Simulation summary

PbRu2S6 (space group No. 162)
functional: r²SCAN
lattice constant a: 6.542 Å
lattice constant c: 4.572 Å
density: 5.896 g/cm³
mean distance to the nearest neighbour: 2.417 Å
shortest distance from Ru to its first shell of neighbours: 2.369 Å
longest distance from Ru to its first shell of neighbours: 2.369 Å

bcc F6S, at p = 4 GPa
functional: HSE06+D3
remark: doubtful: the pseudopotential, basis or grid may have caused an error
lattice constant a: 5.455 Å
density: 2.987 g/cm³
experimental value: F6S (Im-3m) at ambient pressure: a = 5.89 Å (190 K, neutron powder diffraction); F6S (phase not stated) at ambient pressure: density 2.863 g/cm³ (77.95 K)

Cu3VO4 (space group I-42m)
functional: r²SCAN
lattice constant a: 4.541 Å
lattice constant c: 8.944 Å
density: 5.502 g/cm³
mean distance to the nearest neighbour: 1.863 Å

CaCl6CsSb (space group No. 149), (0001) in-plane biaxial strain of +0.5%
functional: HSE06
lattice constant a: 7.144 Å
lattice constant c: 7.612 Å
density: 2.505 g/cm³
mean distance to the nearest neighbour: 2.770 Å
shortest distance from Sb to its first shell of neighbours: 2.662 Å
longest distance from Sb to its first shell of neighbours: 2.662 Å

AgGa5In (space group No. 123), (110) in-plane biaxial strain of +2.4%
functional: r²SCAN
lattice constant a: 4.057 Å
lattice constant c: 8.507 Å
density: 6.790 g/cm³
mean distance to the nearest neighbour: 2.807 Å
shortest distance from Ag to its first shell of neighbours: 2.778 Å
longest distance from Ag to its first shell of neighbours: 2.956 Å

CsCl-type InPd, (111) in-plane biaxial strain of +3%
functional: r²SCAN
lattice constant a: 3.314 Å
density: 10.11 g/cm³
mean distance to the nearest neighbour: 2.770 Å
shortest distance from In to its first shell of neighbours: 2.770 Å
longest distance from In to its first shell of neighbours: 2.902 Å
strain normal to the (111) plane: -2.228 %
experimental value: unstrained InPd (CsCl type, Pm-3m): a = 3.246 Å

KOTl (space group No. 12), uniaxial strain ε = +0.8% along [100]
functional: HSE06
lattice constant a: 13.16 Å
lattice constant b: 3.637 Å
lattice constant c: 6.321 Å
density: 5.965 g/cm³
mean distance to the nearest neighbour: 2.451 Å
shortest distance from O to its first shell of neighbours: 2.330 Å
experimental value: KOTl (C2/m): a = 12.87, b = 3.621, c = 6.286 Å (structure determination, on the paper's own axes)

HfTiNi2Si2 (space group R3m)
functional: HSE06
lattice constant a: 3.976 Å
lattice constant c: 19.54 Å
density: 7.447 g/cm³
mean distance to the nearest neighbour: 2.386 Å
shortest distance from Ti to its first shell of neighbours: 2.367 Å
longest distance from Ti to its first shell of neighbours: 2.423 Å

AgC2Li (space group No. 187), (0001) in-plane biaxial strain of -1.5%
functional: HSE06
lattice constant a: 3.772 Å
lattice constant c: 5.332 Å
density: 3.509 g/cm³
mean distance to the nearest neighbour: 1.696 Å
shortest distance from Ag to its first shell of neighbours: 2.048 Å
longest distance from Ag to its first shell of neighbours: 2.048 Å

MoFeB2 (space group Pnma)
functional: r²SCAN
lattice constant a: 5.223 Å
lattice constant b: 3.184 Å
lattice constant c: 8.815 Å
density: 7.857 g/cm³
mean distance to the nearest neighbour: 1.976 Å

cubic LaMn7O12
functional: r²SCAN
lattice constant a: 7.462 Å
density: 5.720 g/cm³
mean distance to the nearest neighbour: 1.986 Å
shortest distance from La to its first shell of neighbours: 2.654 Å
longest distance from La to its first shell of neighbours: 2.654 Å

Hf5PbSe8 (space group C2/m), -1% biaxial strain in the (100) plane
functional: r2SCAN+rVV10
lattice constant a: 28.55 Å
lattice constant b: 3.577 Å
lattice constant c: 6.289 Å
density: 8.988 g/cm³
mean distance to the nearest neighbour: 2.692 Å
shortest distance from Se to its first shell of neighbours: 2.616 Å